With r²SCAN+rVV10, we obtain for trigonal InSiTe₃ (P3̄1m) a maximum phonon frequency of 489 cm⁻¹, a phonon band centre of 145 cm⁻¹, a Debye temperature from the mean lattice vibrational frequency of 278 K, a largest gap in the phonon spectrum of 119 cm⁻¹, a zero-point energy of 26.9 meV atom⁻¹ and a cv at 298 K of 0.223 J/(g K).

Calculations on orthorhombic CaPd₅As₂ (Immm) with r2SCAN yield an intrinsic resistivity at 300 K of 74.0 μΩ cm.

Calculations on triclinic Sr₃Ge₂B₆O₁₆ (P1̄) with r2SCAN yield a cv at 298 K of 0.555 J/(g K).

With r2SCAN, we obtain for trigonal MoNiP₈ (P3̄1c) a V/N of 14.8 Å^3/atom. Experimentally, it has a volume of 14.63 Å³/atom (diffraction).